Calculated properties

- LaO8Si2Ta(100) slab [#119], 6.9 Å thick film: GGA-PBE theoretical lowest direct band-gap energy E_dir 3.347 eV
- zinc sulfide (ZnS2) [#205], (001) slab, 12.0 Å thick film: HSE06@PBE theoretical lowest direct band-gap energy E_dir 2.973 eV
- S3SeSn2 [#8], ultrathin sheet, number of layers: 2: PBEsol+D3(BJ) theoretical lowest direct band-gap energy E_dir 1.035 eV
- In2SeS [R3m]: PBE+D3(BJ) theoretical lowest direct band-gap energy E_dir 0.482 eV
- zinc mercury telluride (ZnHgTe2) [#160]: HSEsol theoretical lowest direct band-gap energy E_dir 0.575 eV
- Mo2SeTe3 [#31], ultrathin sheet, number of layers: 1: r2SCAN+rVV10 theoretical lowest direct band-gap energy E_dir 1.245 eV
- Al2SeTe [#160], ultrathin sheet, number of layers: 2: HSE06@PBE theoretical lowest direct band-gap energy E_dir 2.529 eV
- tin germanide (SnGe) [#216], (110) slab, H-passivated thin film, t = 11.0 Å: GGA-PBEsol theoretical lowest direct band-gap energy E_dir 0.301 eV
- Al2As2InP(100) slab [#119], 6.1 Å thick film: LDA (remark: doubtful: the gap is so narrow that the bands may be crossed or inverted) theoretical lowest direct band-gap energy E_dir 0.594 eV
- yttrium niobium oxide (YNbO4) [#4]: rSCAN theoretical lowest direct band-gap energy E_dir 3.247 eV; vs measured: YNbO4 (C2/c): optical gap 4.3 eV (luminescence excitation spectrum)
- baddeleyite-type HfO2(010) slab, 7.8 Å thick film: GGA-PBE theoretical lowest direct band-gap energy E_dir 1.796 eV; vs measured: bulk HfO2 (monoclinic, P21/c): smallest direct gap 5.61 eV (powder, 300 K, diffuse reflectance)
- wurtzite InN [P63mc]: r2SCAN+rVV10 (remark: doubtful: the gap is so narrow that the bands may be crossed or inverted) theoretical lowest direct band-gap energy E_dir 0.081 eV; vs measured: band gap 0.67 eV